DFT results

vdW-DF-C09 predicts that Cd3ZnTe4 (Amm2) (+3% uniaxial strain along [100]) has a calculated bandgap energy of 0.72 eV.

rVV10 predicts that ordered Ge0.5Sn0.5S0.75Te0.25 (Amm2) has a calculated bandgap energy of 0.53 eV.

HSE06 predicts that ordered Ga0.2Al0.8P (I-4) (-0.8% biaxial strain parallel to (001)) has a calculated bandgap energy of 2.23 eV.

HSE03 predicts that Hf2TiSe4S2 (P-1) has a calculated bandgap energy of 0.75 eV.

SCAN gives WC-type RuB (+2% biaxial strain parallel to (10-10)) a calculated bandgap energy of 0.00 eV.

PBEsol gives PNO (P32) a calculated bandgap energy of 5.34 eV.

rVV10 gives gamma-H4NBr (+0.75% uniaxial strain parallel to [100]) a calculated bandgap energy of 3.96 eV.

HSE06 gives Ga2SiS (I-42d) (+1% uniaxial strain parallel to [100]) a calculated bandgap energy of 2.06 eV.

HSE06 gives Ba2AgCu (R3m) (-3% biaxial strain in the (11-20) plane) a calculated bandgap energy of 0.00 eV.

HSE06 predicts that GeTi3O8 (P2/m) has a calculated bandgap energy of 3.17 eV.

evGW0@PBEsol predicts that BaNb2O6 (C2/m) (-1.6% uniaxial strain parallel to [001]) has a calculated bandgap energy of 5.80 eV. Experiment gives unstrained BaNb2O6 (C2221) a band gap of 3.77 eV (powder, diffuse reflectance).

evGW@r2SCAN predicts that Cu3In3SiSe8 (P-4) has a calculated bandgap energy of 1.05 eV.

DSH gives BaAlSnH (P3m1) (in the unit cell of SrAlSnH) a calculated bandgap energy of 1.10 eV.

HSE06 predicts that SrLuZn2Si2 (P-3m1) (in the unit cell of SrLaZn2Si2) has a calculated bandgap energy of 0.00 eV.

r2SCAN predicts that SrNiAuCd (R3m) (+4.5% biaxial strain in the (11-20) plane, other dimensions held) has a calculated bandgap energy of 0.00 eV.

GW (G0W0 from HSE06) predicts that ordered Ca2MgS0.5Se2.5 (C2/m) has a calculated bandgap energy of 4.13 eV.

HSE06 gives TaMoCuPt (Pmmm) a calculated bandgap energy of 0.00 eV.

HSE06 predicts that In2Al2NP3 (Pmm2) (+3% [010] uniaxial strain, lateral dimensions fixed) has a calculated bandgap energy of 0.71 eV.

GLLB-SC predicts that YGaF6 (Fm-3m) has a calculated bandgap energy of 11.95 eV.

HSE06 predicts that In4PNSb2 (Amm2) has a calculated bandgap energy of 0.00 eV.

HSE06 predicts that WNb (P21/m) has a calculated bandgap energy of 0.00 eV.

HSE06 gives Lu2BiAsO8 (C2) a calculated bandgap energy of 3.11 eV.

HSE06 gives CdInAlSe3Te (P1) a calculated bandgap energy of 2.13 eV.

DD-r2SCANH predicts that Ca5B3O9F (Cm) (-1.5% uniaxial strain parallel to [010]) has a calculated bandgap energy of 8.07 eV.

LDA gives BaSrMgP2 (Cm) a calculated bandgap energy of 0.98 eV.

evGW0@r2SCAN predicts that alpha-NaFeO2-type SrHfN2 has a calculated bandgap energy of 0.91 eV.

rVV10 gives GaSbSeTe2 (C2/m) (in the unit cell of ScSbSeTe2) a calculated bandgap energy of 0.00 eV.

HSE06 gives Hf4SnPbAs6 (I-42m) (-0.8% biaxial strain parallel to (100)) a calculated bandgap energy of 0.00 eV.

B3PW91 predicts that CsK2InCl6 (R3) (+2% (0001) biaxial strain, out-of-plane dimension fixed) has a calculated bandgap energy of 5.36 eV.

PBEsol predicts that La2PtAg3 (Pmm2) has a calculated bandgap energy of 0.00 eV.

LAK predicts that Bi2O2S (Pnnm) (under an applied pressure of 4 GPa) has a calculated bandgap energy of 1.51 eV.

DD-r2SCANH predicts that ordered Sc0.375In0.375Ga0.25N (P2/m) has a calculated bandgap energy of 2.52 eV.